Simulation summary

mBJ run on O6 Pb2 Ti1 Zr1 [I4mm, no. 107] finished: computed electronic band gap = 2.93 eV
GW (G0W0@PBE) run on cuprite dicopper oxide (remark: doubtful: the result may have an error that comes from the set-up or the analysis) finished: computed electronic band gap = 1.09 eV; vs observed: band gap = 2.0 eV (bulk)
DFT (LDA) run on Nb2 S5 [C2/m, no. 12] finished: computed electronic band gap = 0.00 eV
HSE06@PBE run on Ga1 In1 O6 Y2 [P-6m2, no. 187] finished: computed electronic band gap = 3.89 eV
HSE06@PBE run on Al1 Ga1 In2 S6 [P-6m2, no. 187], at 1 GPa finished: computed electronic band gap = 1.35 eV
r2SCAN+rVV10 run on Mo1 W6 [Fmmm, no. 69], +1.5% uniaxial strain along [010], other dimensions held finished: computed electronic band gap = 0.00 eV
DFT (r2SCAN) run on Mo1 O6 W1 [Imma, no. 74] finished: computed electronic band gap = 0.48 eV
DFT-PBE run on La2 Mn1 Ni1 S6 [Fm-3m, no. 225] finished: computed electronic band gap = 0.00 eV
DFT (r2SCAN) run on Cd1 Li2 S4 Si1 [I-4, no. 82], -3% uniaxial strain along [001] finished: computed electronic band gap = 3.71 eV; vs observed: unstrained Cd1 Li2 S4 Si1 (Pmn21): band gap = 3.76 eV
HSE06@PBE run on Cs1 F6 Hf1 K1 [P3m1, no. 156], +1.2% biaxial strain in the (0001) plane finished: computed electronic band gap = 9.46 eV
LAK run on La2 Mo1 N4 Ti1 [P-6m2, no. 187] finished: computed electronic band gap = 0.00 eV
WC run on hafnium orthosilicate [P-421m, no. 113], at 2.5 GPa finished: computed electronic band gap = 3.07 eV; vs observed: HfSiO4 (amorphous) at ambient pressure: band gap = 6.0 eV
rVV10 run on Hf1 O4 Sn1 [P-3m1, no. 164], +2% biaxial strain in the (0001) plane, other dimensions held finished: computed electronic band gap = 1.73 eV
hybrid DFT (HSE06) run on Al1 As4 B3 [P-43m, no. 215] finished: computed electronic band gap = 1.59 eV
HSE06@PBE run on Ba2In2O5 [Ima2], -2.25% uniaxial strain along [100] finished: computed electronic band gap = 2.35 eV; vs observed: Ba2In2O5 (Ima2): optical gap = 2.94 eV (at an unstated temperature, by diffuse reflectance spectroscopy, on a polycrystal)
HSE06@PBE run on Ge1 N8 Si5 [Pm, no. 6], +1.5% biaxial strain in the (001) plane finished: computed electronic band gap = 5.19 eV
GLLB-SC run on yttrium orthoaluminate [Imma, no. 74], -1.5% uniaxial strain along [100] finished: computed electronic band gap = 7.76 eV
DFT-PBEsol run on skutterudite iron triantimonide, +4.5% shear strain between [110] and [001] finished: computed electronic band gap = 0.00 eV; vs observed: FeSb3 (skutterudite, Im-3): band gap = 0.02 eV (approximate, from transport; annealed multilayer film, electrical transport)
DFT-PBEsol run on Cd1 O2 Sr1 [P4/mmm, no. 123], on the lattice of SrCaO2 finished: computed electronic band gap = 0.00 eV
hybrid DFT (HSE06) run on Mg3 Se2 Te1 [P3m1, no. 156], -1.5% biaxial strain in the (0001) plane finished: computed electronic band gap = 2.48 eV
DFT (r2SCAN) run on C2 Mo1 W1 [P63/mmc, no. 194] finished: computed electronic band gap = 0.00 eV; vs observed: C2 Mo1 W1 (hexagonal, P-6m2): band gap = 0 eV (a metal, no gap)
PBE0@PBE run on Al2 O6 Pb1 Sn1 [I-42m, no. 121] finished: computed electronic band gap = 2.10 eV
PBE0 run on BiCrO3 [R32], -1% uniaxial strain along [0001] finished: computed electronic band gap = 2.88 eV; vs observed: unstrained BiCrO3 (monoclinic distorted perovskite, C2/c): band gap = 1.4 eV (powder, soft X-ray emission and absorption)
PBE0 run on Cs2BaV4O12 [P4/mmm] finished: computed electronic band gap = 5.01 eV